Relaxed structures from a DFT study of interstitial Pd in CeO2 (Fm-3m)

They can include metastable forms and reference structures, such as a clean host or a free molecule. Learned potentials proposed many of the starting structures, and made any amorphous part.

A periodic cell (Ce20O40Pd), relaxed in r2SCAN with forces of up to 0.16 eV/Å left:
61
Lattice="-2.7188 5.4377 8.1565 8.1565 5.4377 2.7188 -8.1565 5.4377 -2.7188" pbc="T T T"
O -4.155 4.062 -1.378
O -6.821 6.796 -1.387
Ce -2.743 2.706 -0.034
Ce -5.457 5.424 -0.025
Ce -2.74 8.132 -0.039
Ce -0.057 5.465 0.101
O -4.088 4.052 1.34
O 1.344 4.075 1.304
O -6.761 6.791 1.327
O -4.08 6.768 1.325
O -4.087 9.505 1.291
O -1.369 9.505 1.278
O 1.321 9.518 1.345
O -1.376 4.077 1.369
O -1.384 6.787 1.395
O 1.332 6.783 1.379
Ce -2.693 10.828 2.574
Ce -0.014 2.705 2.701
Ce -2.75 5.409 2.691
Ce 2.701 5.424 2.697
Ce -5.436 8.145 2.686
Ce -0.014 8.16 2.711
O 1.348 4.086 4.043
O -4.094 6.711 4.047
O 6.78 6.781 4.014
O -4.133 9.387 3.987
O -1.315 9.458 3.951
O -1.26 12.268 4.002
O -1.378 4.089 4.076
O -1.382 6.757 4.075
O 1.356 6.798 4.078
O 4.059 6.775 4.084
O -6.846 9.507 4.053
O 1.394 9.513 4.077
O -9.535 9.592 4.061
O -3.981 12.105 4.164
Ce 0.001 5.441 5.399
Ce -2.768 8.027 5.379
Ce 2.716 8.132 5.414
Ce -5.579 10.825 5.438
Pd -2.746 10.876 5.414
Ce 0.101 10.899 5.388
Ce -2.703 13.707 5.448
O -4.092 6.753 6.747
O -1.505 9.639 6.66
O 1.37 6.79 6.775
O -1.36 6.85 6.774
O -4.221 9.446 6.815
O 4.042 9.448 6.769
O 1.306 9.496 6.772
O -6.864 12.215 6.751
O 1.372 12.215 6.771
O -1.334 12.355 6.827
O -4.156 12.261 6.883
Ce -2.727 5.446 8.137
Ce -0.03 8.156 8.135
Ce 2.684 10.848 8.14
Ce -0.038 13.584 8.139
O 1.329 9.496 9.469
O 4.067 9.527 9.472
O 1.334 12.204 9.499

A periodic cell (Ce20O40Pd), relaxed in r2SCAN:
61
Lattice="-2.7188 5.4377 8.1565 8.1565 5.4377 2.7188 -8.1565 5.4377 -2.7188" pbc="T T T"
O -6.798 6.752 -1.385
Ce -2.746 2.681 -0.022
Ce -5.427 5.406 -0.006
Ce -0.153 5.433 -0.016
Ce -2.748 8.16 -0.013
O -4.094 4.059 1.35
O -1.403 4.068 1.333
O -6.799 6.778 1.312
O -1.398 6.78 1.338
O -1.371 9.502 1.33
O 1.354 9.508 1.332
O 1.312 4.033 1.401
O 4.104 4.028 1.392
O -4.096 6.775 1.35
O 1.316 6.808 1.377
O 4.08 6.782 1.36
O -4.091 9.506 1.375
Ce -0.004 2.721 2.68
Ce -2.731 5.42 2.71
Ce -5.441 8.128 2.724
Ce -0.001 8.125 2.685
Ce -2.723 10.859 2.696
Ce 2.704 5.422 2.799
O 6.785 6.78 4.046
O -1.351 9.508 4.019
O 1.357 9.502 4.033
O -1.355 12.218 4.024
O -1.35 4.067 4.054
O 1.356 4.062 4.095
O -4.053 6.772 4.072
O -1.352 6.776 4.056
O 1.356 6.777 4.088
O 4.069 6.776 4.081
O -9.511 9.519 4.062
O -6.798 9.51 4.075
O -4.072 9.501 4.071
O -4.073 12.21 4.068
Ce 0.011 10.874 5.265
Ce -0.012 5.413 5.41
Ce -2.704 8.148 5.42
Ce 2.718 8.149 5.444
Ce -5.427 10.844 5.407
Ce -2.704 13.572 5.423
O -1.413 9.461 6.73
O -1.396 12.277 6.743
O -4.069 6.777 6.781
O -1.354 6.754 6.783
O 1.358 6.752 6.795
O -6.812 9.498 6.784
O -4.12 9.5 6.784
O 1.425 9.466 6.751
O 4.112 9.505 6.792
O -6.81 12.184 6.784
O -4.114 12.218 6.782
O 1.397 12.253 6.75
Pd -0.102 10.727 8.012
Ce -0.004 13.662 8.14
Ce -2.736 16.289 8.148
Ce 0.006 7.987 8.154
Ce 2.813 10.86 8.15
O 4.095 9.502 9.5

A periodic cell (Ce20O40Pd, charge +1, atomic moments summing to 1 μB), relaxed in r2SCAN with forces of up to 0.16 eV/Å left:
61
Lattice="-2.7188 5.4377 8.1565 8.1565 5.4377 2.7188 -8.1565 5.4377 -2.7188" pbc="T T T"
O -4.061 4.076 -1.353
O -6.792 6.823 -1.385
O -4.074 6.799 -1.357
Ce -2.696 2.721 -0.009
Ce -5.429 5.436 -0.023
Ce -2.703 8.132 -0.009
O -1.44 4.043 1.313
O -4.124 4.056 1.345
O -1.371 6.808 1.275
O 1.413 6.877 1.321
O 4.065 4.071 1.358
O 1.281 4.154 1.439
O -6.809 6.783 1.355
O -4.099 6.777 1.356
O -4.057 9.494 1.355
O -1.344 9.515 1.355
O 1.365 9.563 1.355
Ce -0.031 2.547 2.736
Ce -2.856 5.387 2.681
Pd 0.017 5.386 2.702
Ce 2.869 5.458 2.742
Ce -5.453 8.149 2.715
Ce 0.036 8.267 2.694
Ce -2.729 10.834 2.728
O -1.249 6.629 3.97
O -1.426 3.928 4.105
O 1.36 4.071 4.144
O -4.049 6.778 4.065
O 1.453 6.837 4.11
O 4.135 6.775 4.073
O 6.815 6.757 4.075
O -1.368 9.42 4.091
O -9.517 9.508 4.105
O -6.795 9.487 4.112
O -4.084 9.488 4.062
O 1.343 9.54 4.072
O -1.36 12.117 4.065
O -4.089 12.206 4.055
Ce -2.724 8.124 5.421
Ce 2.7 8.123 5.433
Ce -5.441 10.86 5.426
Ce -2.726 13.581 5.407
Ce 0.021 10.84 5.45
Ce 0.013 5.395 5.576
O -4.055 9.504 6.741
O -4.081 12.222 6.743
O -4.059 6.79 6.777
O -1.358 6.792 6.762
O 1.333 6.771 6.84
O -1.357 9.497 6.815
O 1.335 9.485 6.808
O 4.031 9.508 6.778
O -1.354 12.215 6.761
O 1.377 12.203 6.796
Ce -2.732 10.889 8.004
Ce 2.723 10.858 8.15
Ce 0.001 8.155 8.171
Ce 0.009 13.577 8.168
O 4.071 9.512 9.507
O 1.402 12.222 9.52
Ce 5.426 10.87 10.848

A periodic cell (Ce20O40Pd, charge +1, atomic moments summing to 1 μB), relaxed in r2SCAN with forces of up to 0.26 eV/Å left:
61
Lattice="-2.7188 5.4377 8.1565 8.1565 5.4377 2.7188 -8.1565 5.4377 -2.7188" pbc="T T T"
O -6.8 6.803 -1.359
Ce -2.7 2.69 0.015
Ce -5.563 5.403 -0.004
Pd -2.709 5.878 0.007
Ce -2.706 8.473 0
O -4.086 4.061 1.382
O -1.331 4.074 1.39
O 1.403 4.071 1.361
O -6.821 6.79 1.353
O -4.115 6.774 1.39
O -1.327 6.789 1.411
O 1.388 6.806 1.365
O 1.343 9.512 1.364
O -4.08 9.569 1.36
O -1.351 9.57 1.371
Ce -0.001 2.731 2.719
Ce 2.704 5.484 2.728
Ce -5.443 8.141 2.7
Ce -0.008 8.145 2.732
Ce -2.693 10.922 2.745
Ce -2.717 5.411 2.86
O -4.068 9.515 4.048
O -1.354 4.071 4.117
O 1.364 4.088 4.069
O -4.069 6.809 4.099
O -1.353 6.792 4.118
O 1.354 6.801 4.073
O 4.083 6.802 4.078
O 6.81 6.811 4.093
O -9.502 9.519 4.096
O -6.777 9.51 4.052
O -1.359 9.52 4.086
O 1.343 9.502 4.079
O -4.057 12.237 4.067
O -1.355 12.236 4.102
Ce -5.416 10.845 5.308
Ce 2.741 8.164 5.431
Ce 0.018 10.869 5.439
Ce 0.012 5.438 5.452
Ce -2.71 8.177 5.452
Ce -2.696 13.574 5.467
O -4.056 6.815 6.803
O -1.335 6.808 6.813
O 1.385 6.792 6.768
O -6.794 9.502 6.786
O -4.043 9.508 6.787
O -1.313 9.509 6.812
O 1.388 9.517 6.797
O 4.097 9.511 6.832
O -6.806 12.217 6.758
O -4.02 12.222 6.786
O -1.309 12.225 6.814
O 1.379 12.239 6.788
Ce 2.724 10.923 8.131
Ce -2.681 5.486 8.154
Ce 0.042 8.137 8.153
Ce -2.574 10.845 8.176
Ce 0.029 13.615 8.167
O 1.377 9.576 9.506
O 4.104 9.572 9.521
O 1.379 12.251 9.513

A periodic cell (Ce20O40Pd), relaxed in r2SCAN with forces of up to 0.13 eV/Å left:
61
Lattice="-2.7188 5.4377 8.1565 8.1565 5.4377 2.7188 -8.1565 5.4377 -2.7188" pbc="T T T"
O -4.078 6.796 -1.356
O -6.762 6.77 -1.35
Ce -2.685 2.729 -0.107
Ce -5.428 5.418 0.003
Ce -0.007 5.401 0.03
Ce -2.744 8.152 0.005
Ce -0.001 10.858 0.02
O -1.294 4.1 1.271
O -4.121 4.177 1.312
O 1.404 4.053 1.393
O 4.079 4.073 1.374
O -6.769 6.785 1.373
O -1.37 6.805 1.395
O 1.367 6.768 1.391
O 4.073 6.786 1.387
O -4.082 6.852 1.359
O -4.11 9.539 1.362
O -1.369 9.473 1.394
O 1.356 9.477 1.355
Ce 0.092 2.667 2.715
Ce 2.729 5.438 2.737
Ce -2.754 5.533 2.698
Ce 0.009 8.119 2.711
Ce -5.471 8.152 2.739
Ce -2.703 10.733 2.759
O -1.489 3.936 3.994
O 6.895 6.728 4.033
O 1.309 4.074 4.093
O -1.357 6.715 4.091
O -4.089 6.801 4.063
O 1.359 6.779 4.091
O -1.375 9.41 4.093
O -9.527 9.489 4.061
O -6.821 9.507 4.071
O -4.087 9.469 4.069
O 1.318 9.49 4.085
O -1.312 12.094 4.141
O 4.137 6.867 4.166
O -4.136 12.173 4.197
Pd 5.375 8.113 5.444
Ce -5.451 10.871 5.433
Ce -0.027 5.404 5.451
Ce -2.718 8.118 5.453
Ce 2.561 8.174 5.466
Ce -0.031 10.862 5.452
Ce -2.77 13.546 5.577
O -4.082 6.778 6.77
O -1.373 6.767 6.812
O 1.303 6.79 6.782
O -6.797 9.492 6.768
O -4.082 9.494 6.751
O -1.392 9.483 6.822
O 1.286 9.503 6.807
O -1.384 12.221 6.847
O 1.342 12.23 6.817
O 3.941 9.552 6.864
O -4.099 12.219 6.871
Ce -0.014 8.139 8.176
Ce 2.703 10.853 8.159
Ce -0.005 13.576 8.167
O 4.072 9.49 9.568

A periodic cell (Ce20O40Pd, charge -1, atomic moments summing to 1 μB), relaxed in r2SCAN with forces of up to 0.15 eV/Å left:
61
Lattice="-2.7188 5.4377 8.1565 8.1565 5.4377 2.7188 -8.1565 5.4377 -2.7188" pbc="T T T"
O -6.878 6.815 -1.353
O -4.077 4.018 -1.343
O -4.068 6.822 -1.322
Ce -2.763 2.714 -0.032
Ce -2.761 8.129 -0.026
Ce -5.475 5.421 0.063
O -1.39 4.065 1.313
O 1.334 4.091 1.316
O -1.387 6.778 1.314
O 1.331 6.767 1.31
O -4.111 9.505 1.333
O -1.408 9.496 1.327
O -4.106 4.069 1.356
O -6.821 6.782 1.355
O -4.11 6.783 1.37
O 1.297 9.471 1.356
Ce -0.028 2.684 2.663
Ce -2.747 5.424 2.676
Ce 2.705 5.431 2.704
Ce 8.035 5.415 2.681
Ce -5.467 8.156 2.704
Ce -0.017 8.153 2.67
Ce -2.739 10.856 2.683
O -1.383 4.062 4.011
O 1.33 4.063 4.015
O -1.379 6.779 4.009
O 1.33 6.774 4.01
O 6.736 6.775 4.04
O -9.58 9.455 4.01
O -6.785 9.452 4.014
O -1.372 9.501 4.039
O -1.365 12.215 4.036
O -4.096 6.778 4.055
O 4.042 6.777 4.054
O -4.07 9.5 4.056
O 1.336 9.499 4.071
O -4.052 12.209 4.053
Ce -0.026 5.412 5.272
Pd -8.09 10.974 5.316
Ce -2.725 8.122 5.408
Ce 2.699 8.135 5.421
Ce -5.327 10.856 5.421
Ce -0.03 10.864 5.392
Ce -2.728 13.588 5.411
O -1.442 6.813 6.721
O 1.406 6.847 6.702
O -4.134 6.781 6.767
O -4.077 9.502 6.763
O -1.375 9.52 6.763
O 1.339 9.539 6.777
O 4.065 9.501 6.775
O -4.074 12.217 6.769
O -1.369 12.199 6.762
O 1.341 12.21 6.773
Ce -0.026 8.283 8.128
Ce -2.756 10.865 8.134
Ce 2.714 10.868 8.111
Ce -0.024 13.49 8.13
O 1.327 9.53 9.49
O 4.025 9.502 9.485
O 1.328 12.196 9.489

A periodic cell (Ce20O40Pd, charge -2), relaxed in r2SCAN with forces of up to 0.15 eV/Å left:
61
Lattice="-2.7188 5.4377 8.1565 8.1565 5.4377 2.7188 -8.1565 5.4377 -2.7188" pbc="T T T"
O -6.807 6.844 -1.342
O -4.093 6.834 -1.333
Ce -2.661 2.723 0.029
Ce -0.007 5.455 0.02
Ce -5.452 5.591 0.023
Ce -2.728 8.18 0.008
Ce -0.006 10.88 0.011
O 1.298 6.759 1.334
O 1.275 9.588 1.302
O -4.059 4.122 1.434
O -1.36 4.084 1.377
O 1.345 4.08 1.375
O 4.06 4.073 1.387
O -6.82 6.829 1.372
O -4.107 6.838 1.38
O -1.416 6.804 1.38
O -4.113 9.517 1.38
O -1.421 9.524 1.381
Pd 2.601 8.303 2.641
Ce -0.029 2.737 2.739
Ce -2.765 5.429 2.74
Ce 2.699 5.377 2.739
Ce -5.45 8.177 2.746
Ce -0.16 8.157 2.735
Ce -2.76 10.896 2.739
O -9.528 9.514 4.048
O -1.388 4.084 4.075
O 1.335 4.072 4.087
O -4.115 6.809 4.101
O -1.417 6.807 4.092
O 1.297 6.758 4.138
O 4.092 6.775 4.143
O 6.797 6.806 4.096
O -6.82 9.525 4.066
O -4.115 9.52 4.103
O -1.419 9.52 4.093
O -4.104 12.244 4.125
O -1.383 12.248 4.081
O 1.285 9.555 4.153
Ce -0.023 5.458 5.438
Ce -0.024 10.867 5.439
Ce -2.746 8.166 5.46
Ce 2.691 8.156 5.543
Ce -5.453 10.872 5.475
Ce -2.743 13.603 5.451
O -4.075 6.814 6.819
O -1.371 6.812 6.811
O 1.338 6.805 6.843
O -4.062 9.519 6.824
O -1.369 9.521 6.812
O 1.34 9.524 6.845
O 4.05 9.517 6.847
O -6.75 9.563 6.775
O -1.377 12.243 6.779
O 1.34 12.243 6.787
O -4.095 12.251 6.827
Ce -0.009 13.591 8.04
Ce -0.028 8.177 8.163
Ce 2.696 10.892 8.193
O 4.062 9.524 9.544
O 1.386 12.198 9.506

A periodic cell (Ce39O78Pd, charge +2), relaxed in r2SCAN:
118
Lattice="-8.1565 5.4377 8.1565 -8.1565 -8.1565 5.4377 8.1565 5.4377 8.1565" pbc="T T T"
O -1.355 -1.377 1.356
Ce -2.693 -0.035 2.711
O -3.92 1.192 4.044
O -4.075 -4.151 4.07
O -4.058 -1.469 4.082
O -1.336 -1.391 4.078
O -1.258 1.336 4.08
O 1.411 1.36 4.074
Ce -5.438 -5.421 5.449
Ce -2.694 -2.772 5.437
Ce -5.321 -0.157 5.442
Ce 0.053 -0.029 5.437
Ce -2.562 2.597 5.44
Pd -5.437 2.719 5.439
Ce 2.719 2.719 5.438
O -6.596 1.568 6.701
O -4.282 3.873 6.7
O -6.792 -6.779 6.802
O -4.08 -4.114 6.801
O -6.794 -4.048 6.798
O -4.062 -1.456 6.799
O -1.343 -1.378 6.787
O -6.787 -1.294 6.813
O -3.925 1.206 6.845
O -1.259 1.338 6.8
O 1.412 1.356 6.799
O -1.425 4.058 6.811
O 1.318 4.075 6.795
O 4.026 4.077 6.802
Ce -8.14 -5.433 8.145
Ce 2.71 5.413 8.142
Ce -5.45 -2.732 8.179
Ce -8.176 -0.012 8.18
Ce -2.698 -0.024 8.17
Ce 0.018 2.719 8.171
Ce -5.437 2.719 8.345
O -9.58 -4.094 9.511
O -6.842 -4.08 9.522
O -4.131 -4.076 9.514
O -9.525 -1.369 9.498
O -6.831 -1.367 9.529
O -4.111 -1.353 9.518
O -1.376 -1.341 9.526
O -9.529 1.333 9.516
O -6.825 1.337 9.486
O -1.367 1.388 9.527
O 1.36 1.394 9.513
O -4.049 4.097 9.497
O -1.343 4.101 9.536
O 1.355 4.085 9.521
O 4.073 4.06 9.511
O -4.095 1.374 9.586
O -6.782 4.074 9.568
Ce -8.173 -2.728 10.877
Ce -2.772 -2.69 10.876
Ce -10.886 -0.023 10.869
Ce -5.45 -0.016 10.898
Ce -0.026 0.052 10.876
Ce -8.173 2.713 10.888
Ce -2.706 2.726 10.899
Ce 2.718 2.702 10.864
Ce -0.013 5.425 10.86
Ce -5.429 5.462 10.889
O -12.253 -1.436 12.237
O -9.536 -1.38 12.226
O -6.816 -1.371 12.245
O -4.1 -1.357 12.223
O -1.383 -1.329 12.235
O 1.338 -1.25 12.232
O -9.519 1.327 12.224
O -6.802 1.357 12.201
O -1.357 1.391 12.246
O 1.356 1.431 12.243
O -6.776 4.075 12.247
O -4.06 4.088 12.225
O -1.34 4.098 12.243
O 1.378 4.155 12.232
O -4.038 6.799 12.236
O -1.294 6.817 12.221
O -4.074 1.36 12.269
O 1.563 7.003 12.333
Ce -10.864 -2.707 13.61
Ce -0.026 -2.684 13.602
Ce -8.17 -0.008 13.571
Ce -2.703 0.005 13.582
Ce -5.426 2.734 13.572
Ce 0.01 2.741 13.6
Ce -2.703 5.446 13.593
Ce -0.158 8.277 13.592
O -12.23 -1.367 14.948
O -9.533 -1.383 14.934
O -4.093 -1.356 14.901
O -9.508 1.33 14.943
O -6.781 1.343 14.884
O -4.044 4.086 14.941
O -4.034 6.799 14.947
O -6.827 -1.379 14.973
O -1.364 -1.342 14.958
O -4.051 1.381 14.984
O -1.347 1.386 14.954
O -6.764 4.072 14.952
O -1.351 4.087 14.971
O -1.295 6.813 14.959
O -1.461 9.539 14.952
O 1.201 9.684 14.987
Ce -5.439 -0.001 16.126
Ce -10.893 -0.001 16.299
Ce -8.178 2.742 16.3
Ce -2.7 2.731 16.29
Ce -5.426 5.451 16.291
Ce -2.735 8.151 16.325
O -6.95 1.513 17.624
O -9.617 1.381 17.67
O -4.089 4.013 17.656
O -6.814 4.175 17.671
O -4.082 6.768 17.672
O -4.28 1.151 17.77
Ce -5.554 2.876 19.027

A periodic cell (Ce39O78Pd, charge +4), relaxed in r2SCAN:
118
Lattice="-8.1565 5.4377 8.1565 -8.1565 -8.1565 5.4377 8.1565 5.4377 8.1565" pbc="T T T"
O -1.364 -1.386 1.367
Ce -2.685 -0.047 2.683
O -3.916 1.19 3.924
O -4.069 -4.145 4.073
O -4.071 -1.489 4.072
O -1.344 -1.384 4.099
O -1.232 1.348 4.067
O 1.421 1.367 4.081
Ce -2.688 -2.76 5.438
Ce -5.362 -0.211 5.368
Ce 0.048 -0.031 5.437
Ce -2.503 2.64 5.362
Pd -5.437 2.719 5.438
Ce 2.719 2.719 5.437
Ce -5.427 -5.391 5.467
O -4.198 1.482 6.535
O -6.678 1.637 6.681
O -4.347 3.958 6.674
O -6.774 -6.759 6.809
O -6.78 -4.029 6.798
O -4.065 -4.049 6.808
O -1.327 -1.392 6.821
O -6.789 -1.285 6.797
O -4.033 -1.328 6.8
O -1.381 1.313 6.8
O 1.358 1.344 6.801
O -1.426 4.061 6.79
O 1.31 4.064 6.786
O 4.018 4.071 6.793
O -6.956 4.248 6.951
Ce -8.113 -5.42 8.129
Ce 2.705 5.391 8.119
Ce -5.439 -2.711 8.176
Ce -8.188 -0.024 8.2
Ce -2.693 -0.025 8.187
Ce 0.003 2.706 8.159
Ce -5.512 2.8 8.372
O -9.54 -4.07 9.478
O -6.802 -4.062 9.515
O -4.077 -4.063 9.511
O -9.514 -1.363 9.499
O -6.816 -1.351 9.523
O -4.093 -1.334 9.5
O -1.39 -1.327 9.491
O -9.534 1.331 9.538
O 1.348 1.331 9.505
O -6.837 1.361 9.501
O -4.095 1.382 9.467
O -1.382 1.374 9.511
O 1.332 4.045 9.5
O 4.057 4.041 9.504
O -4.068 4.125 9.491
O -1.357 4.097 9.521
O -6.801 4.1 9.636
Ce 2.71 2.673 10.845
Ce -0.029 5.401 10.844
Ce -8.153 -2.717 10.881
Ce -2.765 -2.687 10.876
Ce -10.87 -0.012 10.879
Ce -5.445 -0.007 10.888
Ce -0.029 0.041 10.875
Ce -8.181 2.713 10.918
Ce -2.72 2.729 10.881
Ce -5.422 5.485 10.912
O -9.514 -1.375 12.241
O -6.804 -1.367 12.24
O -4.094 -1.357 12.185
O -1.373 -1.334 12.213
O 1.354 -1.229 12.241
O -9.512 1.333 12.248
O -4.078 1.366 12.218
O -1.361 1.387 12.22
O 1.352 1.426 12.239
O -4.069 4.086 12.228
O -1.359 4.094 12.228
O 1.351 4.126 12.198
O -4.027 6.812 12.245
O -1.291 6.815 12.241
O -12.225 -1.407 12.271
O -6.795 1.353 12.251
O -6.78 4.076 12.284
O 1.631 6.918 12.357
Ce -10.845 -2.682 13.625
Ce -0.032 -2.671 13.629
Ce -8.153 -0.01 13.588
Ce -2.692 0.006 13.551
Ce -5.429 2.726 13.581
Ce -0.004 2.731 13.589
Ce -2.721 5.436 13.588
Ce -0.214 8.235 13.669
O -4.072 -1.381 14.833
O -9.517 -1.378 14.948
O -1.353 -1.332 14.946
O -1.34 1.388 14.93
O -4.057 4.071 14.946
O -6.806 -1.406 14.978
O -12.205 -1.326 14.969
O -9.492 1.345 14.958
O -6.779 1.337 15.002
O -4.037 1.358 14.967
O -6.781 4.053 14.969
O -1.36 4.082 14.97
O -4.072 6.782 14.954
O -1.335 6.789 14.991
O -1.485 9.528 14.964
Ce -5.362 -0.081 16.097
Ce -10.877 0.013 16.31
Ce -8.181 2.744 16.282
Ce -2.686 2.743 16.269
Ce -5.436 5.43 16.293
Ce -2.761 8.139 16.34
O -9.493 1.406 17.669
O -6.84 4.047 17.669
O -4.085 4.005 17.672
O -4.094 6.748 17.671
O -4.196 1.083 17.788
O -6.676 1.237 17.935
Ce -5.512 2.93 19.101

A periodic cell (Ce39O78Pd), relaxed in r2SCAN with forces of up to 0.14 eV/Å left:
118
Lattice="-8.1565 5.4377 8.1565 -8.1565 -8.1565 5.4377 8.1565 5.4377 8.1565" pbc="T T T"
Ce -0.004 0 0.003
O -1.363 -1.364 1.364
Ce -2.717 0 2.719
O -4.036 1.324 4.042
O -4.076 -4.078 4.078
O -4.081 -1.384 4.085
O -1.356 -1.364 4.086
O -1.328 1.359 4.083
O 1.368 1.358 4.079
Ce -5.438 -5.425 5.444
Ce -2.709 -2.73 5.441
Ce -5.435 -0.111 5.441
Ce 0.014 -0.012 5.444
Ce -2.598 2.714 5.437
Ce 2.718 2.719 5.437
Pd -5.471 2.788 5.403
O -6.791 -6.796 6.798
O -6.795 -4.086 6.798
O -4.08 -4.088 6.799
O -6.793 -1.389 6.795
O -4.081 -1.39 6.794
O -1.359 -1.361 6.793
O -6.832 1.32 6.837
O -4.048 1.319 6.825
O -1.332 1.363 6.795
O 1.366 1.362 6.798
O -6.848 4.115 6.848
O -4.049 4.103 6.828
O -1.335 4.076 6.793
O 1.364 4.079 6.795
O 4.065 4.08 6.796
Ce -8.143 -5.444 8.144
Ce 2.717 5.424 8.144
Ce -5.438 -2.73 8.17
Ce -8.158 -0.001 8.157
Ce -2.719 0.001 8.154
Ce 0.011 2.726 8.168
Ce -2.718 5.435 8.155
Ce -5.439 2.713 8.274
O -9.481 -4.085 9.517
O -6.788 -4.08 9.515
O -4.087 -4.08 9.515
O -9.515 -1.357 9.521
O -6.792 -1.361 9.517
O -4.085 -1.359 9.516
O -1.363 -1.355 9.519
O -9.521 1.367 9.52
O -6.796 1.364 9.543
O -4.082 1.364 9.539
O -1.358 1.368 9.519
O 1.359 1.373 9.515
O -4.082 4.075 9.543
O -1.358 4.076 9.518
O 1.363 4.08 9.516
O 4.071 4.079 9.515
O -6.793 4.073 9.55
Ce -8.145 -2.708 10.87
Ce -2.734 -2.706 10.868
Ce -10.863 0.014 10.872
Ce -5.439 -0.004 10.885
Ce -0.013 0.015 10.871
Ce -8.167 2.722 10.887
Ce -2.71 2.723 10.885
Ce 2.717 2.712 10.873
Ce -5.438 5.45 10.886
Ce 0 5.439 10.879
O -9.514 -1.356 12.228
O -6.797 -1.361 12.226
O -4.081 -1.361 12.224
O -1.363 -1.354 12.226
O -12.237 -1.333 12.231
O -9.517 1.36 12.236
O -6.8 1.359 12.234
O -4.076 1.359 12.232
O -1.36 1.36 12.233
O 1.356 1.363 12.236
O -6.796 4.079 12.246
O -4.08 4.079 12.241
O -1.364 4.075 12.241
O 1.362 4.056 12.242
O -4.086 6.795 12.236
O -1.389 6.797 12.24
O 1.33 6.765 12.207
Ce -8.168 -0.004 13.582
Ce -2.706 -0.004 13.58
Ce -5.438 2.723 13.583
Ce -0.01 2.71 13.598
Ce -2.734 5.425 13.6
Ce -0.136 8.153 13.601
O -6.794 -1.357 14.924
O -4.082 -1.356 14.921
O -9.52 1.351 14.95
O -6.794 1.353 14.925
O -4.08 1.352 14.92
O -1.355 1.353 14.949
O -1.36 4.077 14.949
O -12.24 -1.36 14.953
O -9.518 -1.356 14.952
O -1.358 -1.355 14.951
O -6.791 4.079 14.953
O -4.084 4.08 14.952
O -4.088 6.799 14.954
O -1.393 6.801 14.955
O -1.398 9.514 14.95
Ce -5.433 -0.003 16.179
Ce -10.889 -0.006 16.302
Ce -8.161 2.72 16.313
Ce -2.715 2.719 16.311
Ce -5.439 5.453 16.298
Ce -2.736 8.163 16.327
O -6.839 1.408 17.633
O -4.028 1.401 17.626
O -9.55 1.353 17.677
O -6.795 4.117 17.676
O -4.082 4.116 17.675
O -4.081 6.809 17.672
Ce -5.437 2.862 19.032
O -6.794 4.111 20.385

A periodic cell (Ce39O78Pd, charge -1, atomic moments summing to 1 μB), relaxed in r2SCAN with forces of up to 0.12 eV/Å left:
118
Lattice="-8.1565 5.4377 8.1565 -8.1565 -8.1565 5.4377 8.1565 5.4377 8.1565" pbc="T T T"
O -1.364 -1.365 1.363
Ce -2.718 0.003 2.718
O -4.033 1.317 4.034
O -4.076 -4.075 4.077
O -4.076 -1.39 4.078
O -1.355 -1.363 4.086
O -1.32 1.356 4.079
O 1.368 1.358 4.081
Ce -5.439 -5.425 5.442
Ce -2.71 -2.728 5.441
Ce -5.437 -0.1 5.438
Ce 0.013 -0.011 5.444
Ce -2.608 2.716 5.438
Ce 2.717 2.72 5.435
Pd -5.47 2.787 5.405
O -6.79 -6.796 6.8
O -6.795 -4.088 6.796
O -4.082 -4.089 6.797
O -6.798 -1.397 6.797
O -4.078 -1.398 6.796
O -1.359 -1.361 6.789
O -6.84 1.31 6.84
O -4.038 1.313 6.836
O -1.322 1.362 6.799
O 1.367 1.366 6.797
O -4.03 4.118 6.845
O -1.321 4.083 6.794
O 1.368 4.081 6.791
O 4.064 4.081 6.792
O -6.849 4.122 6.852
Ce -8.144 -5.444 8.143
Ce 2.717 5.427 8.14
Ce -5.439 -2.73 8.166
Ce -8.158 0.001 8.154
Ce -2.719 0.001 8.153
Ce 0.011 2.729 8.167
Ce -2.717 5.436 8.155
Ce 8.153 5.437 8.157
Ce -5.437 2.715 8.264
O -9.473 -4.08 9.511
O -6.788 -4.082 9.513
O -4.091 -4.082 9.513
O -9.513 -1.354 9.521
O -6.79 -1.362 9.514
O -4.088 -1.361 9.514
O -1.365 -1.354 9.52
O -9.522 1.37 9.52
O -6.801 1.361 9.548
O -4.076 1.36 9.546
O -1.356 1.371 9.52
O 1.359 1.377 9.514
O -1.357 4.073 9.518
O 1.365 4.081 9.512
O 4.069 4.081 9.511
O -6.796 4.078 9.556
O -4.08 4.079 9.555
Ce -8.145 -2.706 10.866
Ce -2.734 -2.705 10.866
Ce -10.863 0.016 10.869
Ce -5.439 -0.001 10.882
Ce -0.014 0.016 10.869
Ce -8.167 2.725 10.884
Ce -2.71 2.725 10.885
Ce 2.717 2.714 10.872
Ce -5.439 5.449 10.886
Ce -0.003 5.44 10.876
O -9.512 -1.353 12.223
O -6.796 -1.359 12.22
O -4.082 -1.359 12.219
O -1.366 -1.352 12.224
O -12.232 -1.321 12.235
O -9.517 1.362 12.233
O -6.801 1.36 12.231
O -4.077 1.361 12.231
O -1.361 1.361 12.233
O 1.355 1.363 12.235
O 1.356 4.046 12.235
O -6.797 4.08 12.246
O -4.081 4.08 12.245
O -1.366 4.074 12.243
O -4.091 6.796 12.238
O -1.402 6.794 12.236
O 1.313 6.75 12.19
Ce -8.17 -0.004 13.58
Ce -2.708 -0.004 13.58
Ce -5.439 2.723 13.583
Ce -0.011 2.71 13.597
Ce -2.735 5.425 13.6
Ce -0.127 8.153 13.597
O -9.52 -1.352 14.949
O -6.799 -1.36 14.91
O -4.079 -1.359 14.911
O -1.357 -1.352 14.949
O -9.523 1.35 14.946
O -6.801 1.359 14.913
O -4.076 1.359 14.913
O -1.354 1.351 14.947
O -1.362 4.077 14.945
O -12.243 -1.359 14.955
O -6.789 4.083 14.951
O -4.088 4.084 14.951
O -4.09 6.804 14.953
O -1.402 6.799 14.958
O -1.405 9.52 14.952
Ce -5.437 -0.002 16.187
Ce -10.89 -0.007 16.3
Ce -8.162 2.721 16.313
Ce -2.716 2.72 16.312
Ce -5.44 5.455 16.299
Ce -2.735 8.167 16.325
O -6.851 1.414 17.62
O -4.024 1.41 17.623
O -9.562 1.357 17.67
O -6.799 4.127 17.671
O -4.078 4.126 17.67
O -4.081 6.813 17.671
Ce -5.437 2.854 19.032
O -6.8 4.118 20.39
